Computed values

ZrO2 in Pca21, +1.6% uniaxial strain along [001] by GGA-PBE => direction-averaged hole mass mh (harmonic mean) 1.954 m₀, total energy per atom referenced to zero strain 2.707 meV/atom, axial stress under uniaxial loading (tensile positive) 4.950 GPa
antifluorite lithium telluride in Fm-3m, at 1.5 GPa by GGA-PBE => CBM effective mass 0.35 m₀
Zn2HgS3 in P3m1 by MACE-MPA-0 (machine-learned potential) => bulk modulus B0 60 GPa
CuZn2I6, sheet by PBE+rVV10L (remark: doubtful) => DOS(EF) 0.349 states/eV per atom, spin polarization around the Fermi energy -7.41 %, maximum local spin moment 0.172 Bohr magnetons
L10 PtCo in P4/mmm, spins ferromagnetic by GGA-PBE => lattice parameter along the a axis 2.691 Å, lattice parameter c 3.726 Å, calculated density 15.63 g/cm³, mean nearest-neighbour (NN) spacing 2.663 Å [observed: PtCo (P4/mmm): a = 2.691, c = 3.684 Å (diffraction); PtCo (phase not stated): density 15.74 g/cm³ (annealed, partially ordered)]
Ag2SrSi2 in I4/mmm by PBE+D3(BJ) (remark: doubtful: it includes the strain energy of another functional's geometry) => E_f -0.32 eV per atom
BiPbMn2 in Amm2 by GGA-PBE => total magnetic moment per atom 0.00 μB per atom
Ti3NbSi8 in Pmm2, +2% uniaxial strain along [100], other dimensions held by PET-OMat-S (machine-learned potential) => total energy per atom referenced to zero strain 4.545 meV/atom, axial stress under uniaxial loading (tensile positive) 4.904 GPa